With DFT-r2SCAN, we obtain for BaNi3Ta5 (C2/m) a computed bandgap energy of 0.00 eV.
With DFT-r2SCAN, we obtain for Mg3Mn2N4 (P1) a computed bandgap energy of 0.47 eV.
With r2SCANh, we obtain for Al2MgSe4 (Pm) a computed bandgap energy of 2.27 eV.
With DFT-HSE06, we obtain for In2O8RuV (P2/c) a computed bandgap energy of 2.21 eV.
Calculations on YCoO3 (yttrium orthocobaltite) (Cc) with DFT-HSE06 yield a computed bandgap energy of 2.38 eV.
With DFT-r2SCAN, we obtain for MgNaO6ScW (R3) a computed bandgap energy of 4.18 eV.
With DFT-r2SCAN, we obtain for B2Y3 (Cmmm) a computed bandgap energy of 0.00 eV.
Calculations on Be4C6K6O19 (R-3) with DFT-HSE06 yield a computed bandgap energy of 6.67 eV.
Calculations on CdHg2S2Se (Cmc2_1) with DFT-HSE06 yield a computed bandgap energy of 0.83 eV.
With DFT-r2SCAN, we obtain for Pu2C3-type dithorium tricarbide a computed bandgap energy of 0.00 eV. Measurements on it find a band gap of 0 eV (a metal, no gap).
With DFT-r2SCAN, we obtain for Sr2CuNiCoFeN4 (Pccm) a computed bandgap energy of 0.00 eV.
With r2SCAN+rVV10, we obtain for NbIrTe4 (Pmn21) (no spin) a computed bandgap energy of 0.00 eV.
With r2SCAN+rVV10, we obtain for WOSe (Pmm2) a computed bandgap energy of 0.00 eV.
Calculations on FeGa3O6 (P-6m2) with PBE0 yield a computed bandgap energy of 3.86 eV. When Ga1.5Fe0.5O3 (alloy, C2/m) is measured, the band gap is 2.78 eV (film, doped, optical transmission).
Calculations on BaMn2As2 (barium manganese arsenide) (I4/mmm) with DFT-HSE06 yield a computed bandgap energy of 1.05 eV. In experiments on it, the band gap is 0.86 eV (single crystal, infrared transmission).
Calculations on CaFeIn3O4 (Cm) with DFT-r2SCAN yield a computed bandgap energy of 0.00 eV.
With DFT-HSE06, we obtain for BrIn3Te4 (C2) a computed bandgap energy of 1.58 eV.
Calculations on Al3LiN6Si2 (Pmc2_1) with GW (G₀W₀@r2SCAN) yield a computed bandgap energy of 5.79 eV.
With DFT-r2SCAN, we obtain for BeYZn4 (P-6m2) a computed bandgap energy of 0.00 eV.
Calculations on BaLi2Mn4N4 (I4/mmm) with DFT-HSE06 yield a computed bandgap energy of 1.27 eV.
Calculations on B36CMg3Si9 (R3m) with DFT-HSE06 yield a computed bandgap energy of 1.64 eV.
With DFT-HSE06, we obtain for Cl2Cs2O8 (Cmmm) a computed bandgap energy of 1.49 eV.
With HSEsol, we obtain for Cl6Fr2InSc (Fm-3m) a computed bandgap energy of 3.63 eV.
With r2SCAN+rVV10, we obtain for Au3P6W2 (Pmn2_1) (treated as non-magnetic) a computed bandgap energy of 0.00 eV.
Calculations on O6Ti2Zr (Pnma) with r2SCAN+U yield a computed bandgap energy of 3.44 eV.
With GW (G₀W₀@r2SCAN), we obtain for Cs2SnZn (Cmcm) (start: r²SCAN) a computed bandgap energy of 1.30 eV.
With DFT-HSE06, we obtain for F15NO22S5Zr6 (P1) a computed bandgap energy of 3.42 eV.
Calculations on Al2F11HK2Mg2O (P2_12_12_1) with DFT-HSE06 yield a computed bandgap energy of 7.57 eV.
With DFT-r2SCAN, we obtain for CaPtGa2O5 (Pnma) a computed bandgap energy of 1.87 eV.
With DFT-r2SCAN, we obtain for FeGa7Pd2 (I4/mmm) a computed bandgap energy of 0.00 eV.
Calculations on B3C4Tm4 (P-1) with DFT-r2SCAN (remark: 4f levels left out) yield a computed bandgap energy of 0.00 eV.
Calculations on Ge5Ho2Rh3 (Ibam) with DFT-HSE06 (remark: 4f levels left out) yield a computed bandgap energy of 0.00 eV.